SrO2 (space group I4/mmm)
functional: optB88-vdW
mean atomic volume: 14 Å^3/atom
lab value: volume 13.76 Å³/atom (diffraction)

sulvanite Cu3NbSe4, r2SCAN-optimized structure
functional: r²SCANh
computed band-gap energy: 2.1 eV
lab value: band gap 2.13 eV (optical)

Ba2CuTeO6 (space group C2/m)
functional: DFT (r2SCAN)
energy required to separate the solid into free neutral atoms: 4.73 eV atom⁻¹

NbFeSb (space group F-43m)
functional: OFR2
isotropic shear modulus: 87.5 GPa
E (polycrystalline average): 226 GPa
ν (polycrystalline): 0.292
c11: 338 GPa
c12: 102 GPa
c13: 102 GPa

B1 LiF
functional: DFT (r2SCAN)
remark: of the electrons alone, at long wavelengths
refractive index n: 1.41
birefringence magnitude: 0.000
lab value: refractive index 1.392 (at 632.8 nm)

marcasite-type RuAs2 (space group Pnnm), r2SCAN-optimized structure
functional: G0W0@HSE06
computed minimum direct band gap: 1.33 eV

ordoñezite (ZnSb2O6)
functional: revPBE+D3
length of lattice vector a: 4.708 Å
lattice parameter c: 9.392 Å
lab value: a = 4.653, c = 9.28 Å (single crystal, X-ray diffraction)

calcite-type ZnCO3
functional: DFT-PBE
formation energy: -1.4 eV atom⁻¹
lab value: formation enthalpy -812.78 kJ/mol (298.15 K)

Al2SiO4(OH)2 (space group Pnma)
functional: AM05
mean atomic volume: 8 Å^3/atom

fluorite-type SrF2
functional: HSE06+D3
static εr: 7
lab value: static permittivity 6.6

Fe2BP3O12 (space group P63/m)
functional: r²SCAN0
m_spin(Fe): 4.12 μ_B

Cs2Ag2TiS4 (space group P42/mcm)
functional: DFT (LDA)
formation energy: -1.1 eV atom⁻¹

Sm2Ti2O5S2 (space group I4/mmm), r2SCAN-optimized structure
functional: B3LYP
remark: 4f levels left out
computed band-gap energy: 2.2 eV
lab value: band gap 2.13 eV

Cs2HgSn3S8 (space group P212121)
functional: r²SCAN+rVV10
length of lattice vector a: 7.676 Å
length of lattice vector b: 12.216 Å
lattice parameter c: 17.966 Å
lab value: a = 7.667, b = 12.341, c = 17.901 Å (293 K, diffraction, on the paper's own axes)

manganocolumbite (MnNb2O6)
functional: PBE+U
electronic part of the relative permittivity (εel): 5.36

CdCl2 (space group R-3m)
functional: BLYP
remark: it relaxed far from the starting structure
length of lattice vector a: 3.994 Å
lattice parameter c: 31.909 Å
lab value: a = 3.854 Å (CdCl2 type)

BaMn2P2 (space group I4/mmm)
functional: r²SCAN+rVV10
energy required to separate the solid into free neutral atoms: 4.31 eV atom⁻¹

Nb2SnC MAX phase (space group P63/mmc)
functional: DFT-PBEsol
isotropic shear modulus: 89.2 GPa
E (polycrystalline average): 229 GPa
ν (polycrystalline): 0.285
c11: 280 GPa
c12: 108 GPa
c13: 137 GPa
lab value: Young's modulus 216 GPa

SbF3 (space group Ama2)
functional: r²SCAN+D3
length of lattice vector a: 7.203 Å
length of lattice vector b: 7.342 Å
lattice parameter c: 4.804 Å
lab value: a = 7.26, b = 7.46, c = 4.95 Å (diffraction, on the paper's own axes)

uraninite (UO2)
functional: HSE06+D3
computed minimum direct band gap: 2.39 eV
lab value: band gap 2.0 eV (fluorite)

gamma-Ag2WO4 (space group Fd-3m)
functional: DFT (r2SCAN)
mean atomic volume: 15 Å^3/atom

Ba6Al4(B6O13)(B6O14)(BO3)2 (space group P-1)
functional: vdW-DF-cx
mean atomic volume: 12 Å^3/atom
lab value: volume 12.44 Å³/atom (290 K, diffraction)

TaCl4 (space group C2/m)
functional: DFT-PBE
length of lattice vector a: 13.601 Å
length of lattice vector b: 6.835 Å
lattice parameter c: 8.870 Å
lattice angle β: 130.27 degrees
lab value: a = 11.898, b = 6.775, c = 8.145 Å (diffraction cell quoted from ICSD 402406, on the paper's own axes)

monoclinic ZrO2
functional: MS2, Reuss's bound, as under hydrostatic pressure
B0: 163 GPa
lab value: bulk modulus 159 GPa (powder, 298 K, synchrotron X-ray diffraction under hydrostatic pressure)

C15 YIr2 (space group Fd-3m)
functional: DFT-PBEsol
length of lattice vector a: 7.493 Å
lab value: a = 7.526 Å (MgCu2 type (C15))

K2SO4 (space group Pnma)
functional: DFT-PBEsol
maximum Gamma-point phonon wavenumber with the LO-TO correction: 1166 cm⁻¹

TiRh3 (space group Pm-3m)
functional: vdW-DF3-opt2
formation energy: -0.6 eV atom⁻¹

russellite Bi2WO6
functional: DFT-PBE
computed minimum direct band gap: 2.34 eV

KBO2 (space group R-3c)
functional: PBE+D3
formation energy: -2.3 eV atom⁻¹
lab value: formation enthalpy -981.6 kJ/mol (298.15 K)

La4FeSb2S10 (space group Pbcm)
functional: BLYP
formation energy: -1.4 eV atom⁻¹

dolomite CaMg(CO3)2 (space group R-3)
functional: DFT (r2SCAN)
computed minimum direct band gap: 6.21 eV

cubic CeO2, r2SCAN-optimized structure
functional: r²SCANh
computed minimum direct band gap: 3.21 eV
lab value: smallest direct gap 3.37 eV (fluorite, powder, diffuse reflectance)